DFT results

We ran PET-MAD-S 1.6 (machine-learned potential) on orthorhombic Ga2 Sb2 Se3 Te3 [Imm2, #44] (remark: doubtful: it relaxed to a cell whose proportions differ from the given one's by over 8%; without LO-TO splitting) and found that its highest-frequency Γ mode without LO–TO splitting is 193 cm-1.
We ran PBEsol+DMFT on orthorhombic Fe1 Pt1 Rh1 V1 [Pmmm, #47] (at 12 GPa) and found that its largest long-lived d-shell local moment in the paramagnetic state is 0.916 Bohr magnetons, its maximum instantaneous local moment of a d shell is 2.038 Bohr magnetons and its effective mass enhancement is 1.783.
When monoclinic Ge1 Mg2 Pb3 Sn2 Te8 [C2/m, #12] is calculated with DFT (PBEsol), the cell volume per atom is 30 Å³/atom.
We ran MACE-MPA-0 (machine-learned potential) on cubic Ba1 Lu2 O4 [Fd-3m, #227] and found that its lowest optical phonon frequency at Γ (imaginary shown as negative) is 78.96 cm-1.
When In2Ge2O7 (C2/m) is measured, a = 6.647, b = 8.773, c = 4.918 Å (300 K, X-ray diffraction, on the paper's own axes). When In2Ge2O7 [C2/m] (at 9 GPa) is calculated with r2SCAN meta-GGA, the a-axis lattice constant is 6.625 Å, the b-axis lattice constant is 8.545 Å, the c is 4.871 Å, the crystal density is 5.977 g/cm^3, the mean NN distance is 1.797 Å and the average In-site bond length (6 nearest neighbors) is 2.142 Å.
We ran r²SCAN+rVV10 on triclinic Mn2 Nb1 Ni1 O6 [P1, #1] and found that its reciprocal of the direction-averaged inverse hole effective mass is 3.193 m_0 and its maximum spin magnetic moment on a single atom is 4.165 Bohr magnetons.
When monoclinic Co1 Ni6 Pd2 [C2/m, #12] is calculated with DFT (PBEsol), the crystal density is 10.07 g/cm^3, the mean NN distance is 2.460 Å, the a-axis lattice constant is 10.72 Å, the b-axis lattice constant is 3.556 Å, the c is 5.687 Å and the conventional unit-cell parameter β is 108.4 deg.
When trigonal Al2 Bi3 Ga1 [P3m1, #156] is calculated with DFT (PBEsol), the cell volume per atom is 32 Å³/atom.
When TaN (P6/mmm) at ambient pressure is measured, the volume is 11.28 Å³/atom (diffraction). When δ-TaN [Fm-3m] (at 7.5 GPa) is calculated with PET-OMat-S (machine-learned potential), the cell volume per atom is 11 Å³/atom.
When NaInAs [C2/m] (+1% biaxial strain in the (001) plane) is calculated with DFT (PBEsol), the cell volume per atom is 25 Å³/atom.
We ran DFT (PBEsol) on tetragonal Mg3 Se1 Te2 [I-4m2, #119] and found that its crystal density is 3.657 g/cm^3, its mean NN distance is 2.690 Å, its a-axis lattice constant is 4.449 Å, its c is 18.68 Å and its average Mg-site bond length (4 nearest neighbors) is 2.717 Å.
When tetragonal Ca1 Cu1 Ge2 Zn1 [I-4m2, #119] is calculated with r2SCAN meta-GGA, the calculated bandgap is 0.0 eV.
We ran PET-OMAD-S+D3(BJ) (machine-learned potential) on monoclinic As1 Cl5 [C2/m, #12] (at 2 GPa) and found that its cell volume per atom is 22 Å³/atom.
When tetragonal Al5 Co1 Ru5 Ti1 [I-4m2, #119] is calculated with rSCAN, the average DOS within approximately ±0.4 eV of the Fermi level is 0.634 states/eV per atom.
We ran CHGNet 0.3.0 (machine-learned potential) on tetragonal Co4 Hf5 Mo1 [P4/mmm, #123] (+3% shear strain between [100] and [001]) and found that its E(ε) − E(0) is 0.579 meV/atom and its shear stress is 0.323 GPa.
We ran EAM (force field) on Ni3Co4Pt3 [P3m1] and found that its K_0 is 186 GPa.
In the lab, unstrained V3Au (Pm-3m) shows a volume of 15.57 Å³/atom (diffraction). We ran DFT (PBEsol) on A15 V3Au (-1% uniaxial strain along [001]) and found that its cell volume per atom is 14 Å³/atom.
We ran rev-vdW-DF2 on TiSnPtS6 [R3] (+2% biaxial strain in the (0001) plane) (remark: doubtful: the gap is so narrow that the bands may be inverted) and found that its reciprocal of the direction-averaged inverse hole effective mass is 0.959 m_0.
When tetragonal Fe1 Ir3 [I4/mmm, #139] is calculated with DFT (PBEsol), the magnetic moment per atom is 0.6 μB/atom.
When NiAgIr3 [Cm] is calculated with DFT-LDA, the calculated bandgap is 0.0 eV.
When ScPd2Ga4 [R-3m] is calculated with HSE12s, the cell volume per atom is 17 Å³/atom.
In the lab, unstrained P (Cmce) shows a volume of 19.03 Å³/atom (293 K, diffraction). When A7 P [R-3m] (-2% biaxial strain in the (0001) plane) is calculated with r²SCAN+rVV10, the cell volume per atom is 16 Å³/atom.
We ran DFT (PBEsol) on RbBi2 [Fd-3m] (remark: doubtful: the k-mesh, or the interpolation on it, may be too coarse) and found that its average DOS within approximately ±0.2 eV of the Fermi level is 0.308 states/eV per atom.
When hexagonal Li1 O2 Y1 [P6_3/mmc, #194] is calculated with DFT-LDA, the reciprocal of the direction-averaged inverse hole effective mass is 1.317 m_0.
When orthorhombic Ba2 Bi2 Mg1 [Cmc2_1, #36] (-1.6% uniaxial strain along [010]) is calculated with r2SCAN meta-GGA, the average electron effective mass is 0.13 m_0.
We ran DFT (PBEsol) on AuAlSe2 [I-42d] (on the lattice of AgAlSe2) and found that its mean NN distance is 2.463 Å and its average Au-site bond length (4 nearest neighbors) is 2.592 Å.
We ran M11 on CsCrSO6 [P312] (spins up-up-down) and found that its maximum spin magnetic moment on a single atom is 1.184 Bohr magnetons.
We ran DFT (PBEsol) on YMn2C2 [I4/mmm] (spins alternating (100) planes) and found that its crystal density is 6.498 g/cm^3 and its mean NN distance is 2.119 Å.
When rhombohedral Co1 Pd1 Pt2 Sc4 [R-3m, #166] is calculated with MACE-MPA-0 (machine-learned potential), the K_0 is 122 GPa.
When Cu9Zn2Ge [P4/mmm] is calculated with HSE06 hybrid DFT (remark: without LO-TO splitting), the highest-frequency Γ mode without LO–TO splitting is 221 cm-1.
When TaNb2Co8Al [R3m] (+1% uniaxial strain along [0001]) is calculated with DFT (PBEsol), the cell volume per atom is 12 Å³/atom.
When tetragonal Ce1 Ge2 Mn1 Ni1 [I-4m2, #119] is calculated with MACE-MPA-0 (machine-learned potential), the arithmetic mean of the Voigt and Reuss shear moduli is 51.56 GPa, the VRH-averaged elastic modulus E is 128.6 GPa, the elastic stiffness c11 is 147.1 GPa, the elastic stiffness c12 is 44.70 GPa, the elastic stiffness c13 is 64.36 GPa and the elastic stiffness c33 is 121.6 GPa.